Simulation summary

Ga3NSb2 (F222); SG4; volume 22 Å³/atom
CsRbIn2O4 (I-4); r²SCAN+D4; static dielectric constant 10
ordered ScP0.25Sb0.75 (Cmmm); PET-OMat-S (machine-learned potential); volume 24 Å³/atom
Cd4HgSeTe4 (I-4); DFT-PBEsol; theoretical smallest direct gap 0.298 eV
CsAgCdO2 (C2/m); CAM-B3LYP; lowest optical phonon at the zone centre (negative if imaginary) 20.24 cm⁻¹
MgZrRuRh (F-43m); DFT (LDA); volume 15 Å³/atom
Sr2CdTeO6 (Fm-3m); DFT-HSE06; theoretical smallest direct gap 3.307 eV [lab value: Sr2CdTeO6 (P21/c): band gap 3.8 eV (powder, diffuse reflectance)]
ZnSiP2 (Pna21); DFT-HSE06; theoretical band gap 2.2 eV [lab value: ZnSiP2 (I-42d): band gap 2.13 eV (77 K, pseudodirect or indirect, weak, E perpendicular to c, possibly defect-related, absorption)]
Al5InAs6 (P-31m), uniaxial [1-100] strain of -3%; DFT-r2SCAN (remark: without LO-TO splitting); highest zone-center phonon 338 cm-1
L12 HfPt3 (Pm-3m); MACE-MPA-0 (machine-learned potential); volume 16 Å³/atom [lab value: HfPt3 (P63/mmc): volume 15.83 Å³/atom (diffraction)]
Hf4CO3 (P4/mmm); DFT-PBEsol; density of states within about 0.2 eV of the Fermi level 0.406 states/eV per atom
TaPd2 (Immm), uniaxial [001] strain of -0.75%; PET-OMat-S (machine-learned potential) (remark: without LO-TO splitting); highest zone-center phonon 201 cm-1
SrYZn2Ga2 (P-3m1); TM (remark: doubtful: the cell isn't fully relaxed); formation energy -0.5 eV/atom
TiRhZn (P-3m1); PBEsol+SOC (remark: doubtful: it includes the strain energy of another functional's geometry); formation energy -0.6 eV/atom
Ba2AgAs (R-3m); DFT-HSE06; volume 41 Å³/atom
Sr2HgGe (I4/mmm); MACE-MPA-0 (machine-learned potential); volume 30 Å³/atom